Calculations on hafnium(IV) oxide (HfO₂) (Pca2₁) (+0.8% biaxial strain in the (010) plane) with PBEsol yield a static dielectric constant of 22.1. As measured, HfO2 (orthorhombic ferroelectric, Pca21) has a static permittivity of 30 (approximate value, polycrystalline film).
With PBEsol, we obtain for ScGaAl₂N₄ (P3m1) a static dielectric constant of 10.7.
Calculations on Cd₂ZnS₃ (P3m1) with PBEsol (remark: doubtful) yield a static dielectric constant of 9.8.
With PBE, we obtain for yttrium(III) fluoride (YF₃) (Pm-3m) a static dielectric constant of 6.3. Experiment gives YF3 (Pnma) a static permittivity of 9.723 (along b, 295 K, polarized infrared reflectance).
With PBE, we obtain for zinc silicon nitride (ZnSiN₂) (R3m) (remark: doubtful) a static dielectric constant of 11.4.
Calculations on ZrSiO4 (I41/amd) (-4.5% uniaxial strain along [110], other dimensions held) with PBE yield a static dielectric constant of 12.5. Experimentally, unstrained ZrSiO4 (tetragonal, I41/amd) has a static permittivity of 12.
Calculations on yttrium sesquioxide (Y₂O₃) (P6/mmm) with PBE yield a static dielectric constant of 11.9. As measured, Y2O3 (Ia-3) has a static permittivity of 15 (gate dielectric).
Calculations on GeSiC₂ (P3m1) (-1% biaxial strain in the (0001) plane) with PBEsol yield a static dielectric constant of 10.7.
Calculations on Si2N2O (Cmc21) (-4.5% biaxial strain in the (001) plane, other dimensions held) with PBEsol yield a static dielectric constant of 6.3. In experiments on unstrained Si2N2O (Cmc21), the static permittivity is 6.17 (dielectric measurement at 1 MHz).
With PBE, we obtain for B₂NP (R3m) a static dielectric constant of 9.7.
Calculations on rutile germanium(IV) oxide (+1.5% uniaxial strain along [001]) with PBEsol yield a static dielectric constant of 14.0. In the lab, unstrained GeO2 (P42/mnm) shows a static permittivity of 14.5 (single crystal, in the basal plane, infrared reflectance).
Calculations on wurtzite magnesium telluride (+1% uniaxial strain along [1-100]) with PBEsol yield a static dielectric constant of 8.0. Experiment gives unstrained MgTe (β, wurtzite, P63mc) a static permittivity of 6.1.
Calculations on MgZnO₂ (R3m) (+1.6% biaxial strain in the (0001) plane, other dimensions held) with PBE yield a static dielectric constant of 8.3.
Calculations on TiSi₂O₆ (C2) with r²SCAN yield a static dielectric constant of 5.4.
Calculations on CdMgSSe (Pmm2) with r²SCAN yield a static dielectric constant of 7.9.
Calculations on B3As2Sb (P3m1) with PBEsol yield a static dielectric constant of 10.8.